DFT results

[PBEsol] FePO4 (space group Cmcm), -1% biaxial strain in the (001) plane: net magnetization = 0.8 Bohr magnetons per atom
[PBE] CoPdNi (space group P3m1), -2% biaxial strain in the (11-20) plane: net magnetization = 0.9 Bohr magnetons per atom
[PBEsol] CoPtPd (space group P3m1): net magnetization = 0.9 Bohr magnetons per atom
[PBE] CoLi2Cl4 (space group Cmmm, no. 65), (001) plane strained biaxially by -1.5%: net magnetization = 0.4 Bohr magnetons per atom; vs experiment: unstrained CoLi2Cl4 (Cmmm): saturation moment per atom 0.34 μB (powder, in a saturating field, 2.5 K, SQUID magnetisation at 70 kOe)
[PBEsol] hcp Ni (space group P63/mmc), -0.8% uniaxial strain along [1-100]: net magnetization = 0.6 Bohr magnetons per atom; vs experiment: unstrained Ni (Fm-3m): saturation moment per atom 0.6 μB (bulk value)
[revPBE] Co4GeSi3 (space group Pm, no. 6): net magnetization = 0.2 Bohr magnetons per atom
[PBE] manganese monosulfide (MnS) (space group I-4m2, no. 119), (001) plane strained biaxially by -2%: net magnetization = 0.0 Bohr magnetons per atom
[LDA (VWN)] VCl (space group Fm-3m, no. 225) (remark: not the ground state): net magnetization = 1.8 Bohr magnetons per atom
[PBEsol] chromium niobate (CrNbO4) (space group I-4m2, no. 119): net magnetization = 0.5 Bohr magnetons per atom
[LDA] rutile cobalt difluoride, (001)-plane biaxial strain: +1.6%, cell clamped out of plane: net magnetization = 1.0 Bohr magnetons per atom
[r²SCAN] AlFeLa2O6 (space group P4/mmm, no. 123) (remark: doubtful): net magnetization = 0.5 Bohr magnetons per atom
[r²SCAN] NiRhCo2P2 (space group P-62m, no. 189), external pressure of 5 GPa: net magnetization = 0.2 Bohr magnetons per atom
[PBEsol] Co4Fe9Mn3 (space group Pmmm, no. 47), +1.5% uniaxial deformation along [001], cell otherwise fixed: net magnetization = 2.1 Bohr magnetons per atom
[PBE] Mn2Pt2Co3 (space group I4/mmm, no. 139): net magnetization = 0.7 Bohr magnetons per atom
[HSE06] HfTiV2O8 (space group Imm2), -0.8% biaxial strain in the (001) plane: net magnetization = 0.2 Bohr magnetons per atom
[revPBE] NiCoFe2 (space group Fm-3m, no. 225), external pressure of 3 GPa: net magnetization = 2.0 Bohr magnetons per atom
[PBE] Co2LaP2 (space group I4/mmm, no. 139), lattice parameters set to LaCo2B2 values: net magnetization = 0.1 Bohr magnetons per atom; vs experiment: unstrained Co2LaP2 (tetragonal, I4/mmm): saturation moment per atom 0.156 μB (magnetic measurement)
[PBE+D4+U] Pr3InC (space group Pm-3m): net magnetization = 1.3 Bohr magnetons per atom
[PBE+U] Mn3NiCu2O8 (space group R-3m, no. 166): net magnetization = 0.8 Bohr magnetons per atom; vs experiment: CuNi0.5Mn1.5O4 (alloy, spinel): saturation moment per atom 0.45 μB (4.2 K)
[r²SCAN] Ni9Fe2Mn (space group Cmmm, no. 65), external pressure of 3 GPa: net magnetization = 1.3 Bohr magnetons per atom
[PBE] FeIrP (space group Amm2), -3% biaxial strain in the (001) plane, other dimensions held: net magnetization = 0.7 Bohr magnetons per atom
[r²SCAN] cubic perovskite PaBaO3: net magnetization = 0.2 Bohr magnetons per atom
[AM05] PtCo4Fe3 (space group Cmmm, no. 65): net magnetization = 1.9 Bohr magnetons per atom
[r²SCAN] KNaNiF4 (space group Fmm2), -1.5% biaxial strain in the (001) plane: net magnetization = 0.0 Bohr magnetons per atom